First-principles data

WNb6Si (Pm-3), in the V6WSi lattice / DFT-HSE06 / calculated band gap 0.00 eV
Ni2In3 (P-3m1), -1.2% uniaxial strain along [0001] / DFT-HSE06 / calculated band gap 0.00 eV
SnTi3 (Cmcm), -4.5% biaxial strain in (001), no Poisson relaxation / DFT-HSE06 / calculated band gap 0.00 eV
Ta2O5 (tantala) (Pnma), in the V2O5 lattice / DFT-PBEsol / calculated band gap 3.16 eV [expt.: unstrained Ta2O5 (phase not stated): band gap = 3.9 eV]
AlCsS2 (C2/c) / DFT-HSE06 / calculated band gap 4.51 eV
LiH3O2 (C2/m), (001) plane strained biaxially by -1.5% / r2SCAN+D4 / calculated band gap 5.66 eV
AgNi2IO6 (R3), -2% biaxial strain in the (0001) plane / DFT-HSE06 (remark: not the ground state) / calculated band gap 2.14 eV
Al3Pd2RhY2La (Amm2), uniaxially strained by -1.5% along [001] / OFR2 / calculated band gap 0.00 eV
Zn4Ca2SrBaGe4 (C2/m), in the BaSrCa2Zn4Sn4 lattice / BEEF-vdW / calculated band gap 0.00 eV
TaSn2 (Fddd) / DFT (LDA) / calculated band gap 0.00 eV
SnGe2S3 (P21/m) / DFT-HSE06 / calculated band gap 0.44 eV
BiZnK (P4/nmm) / DFT-HSE06 / calculated band gap 0.00 eV
CoTaSi (F-43m) / HSE12 / calculated band gap 2.03 eV
SnZn8 (I4/mmm) / DFT-PBEsol / calculated band gap 0.00 eV
Al8Y3Ca (R3m), (0001) plane strained biaxially by -2% / DFT-PBEsol / calculated band gap 0.00 eV
LiPdV2 (P4/mmm) / DFT-PBEsol / calculated band gap 0.00 eV
Co3Si (P63/mmc), uniaxially strained by +2% along [0001] / WC / calculated band gap 0.00 eV [expt.: unstrained Co3Si (phase not stated): band gap = 0 eV (metallic, no gap)]
PSeCl (P21/m), in the AsSeCl lattice / HSEsol / calculated band gap 1.08 eV
TiSn2O4 (P42/mbc), (001) plane strained biaxially by +3% / DFT-r2SCAN / calculated band gap 1.38 eV [expt.: TiSn2O4 (P42/mbc): optical gap = 1.5 eV (roughly, the onset of the photovoltage, at an unstated temperature, by surface photovoltage spectroscopy, on a powder)]
In3Rh2Ru (I4/mmm), (001) plane strained biaxially by +2.25% / TM / calculated band gap 0.00 eV
LaVO3 (lanthanum vanadite) (C2/m) / DFT-HSE06 / calculated band gap 2.12 eV [expt.: LaVO3 (Pnma): optical gap = 1.0 eV (indirect absorption edge, approximate)]
Ni2TiHfSi2 (R3m), (0001) plane strained biaxially by -1% / DFT (LDA) / calculated band gap 0.72 eV
C2H7ClN4O4Te (P-1) / r2SCAN+D3(BJ) / calculated band gap 2.56 eV
FePt2Ni (P4/mmm), +1.5% biaxial strain in the (001) plane, other dimensions held / DFT-r2SCAN / calculated band gap 0.00 eV
V2SrO4 (Cmcm), in the CaV2O4 lattice / PBEsol+DMFT / calculated band gap 0.00 eV
CaNiF6 (R-3) / DFT-HSE06 / calculated band gap 4.34 eV
V2GaS4 (I41/amd), +2% uniaxial strain along [110] / DFT-PBEsol / calculated band gap 0.00 eV
Hf3Pb2CaO9 (Cmmm), at p = 3 GPa / evGW@r2SCAN / calculated band gap 3.90 eV
PdNb2S4 (C2/m) / PBEsol+DMFT / calculated band gap 0.00 eV
AsOF (Cc) / HSE06+D3 / calculated band gap 5.54 eV
GaCuAu2 (P4/mmm), in the Pt2CuGa lattice / DFT-HSE06 / calculated band gap 0.00 eV
Ag2ScCaGe2 (P-3m1) / AM05 / calculated band gap 0.00 eV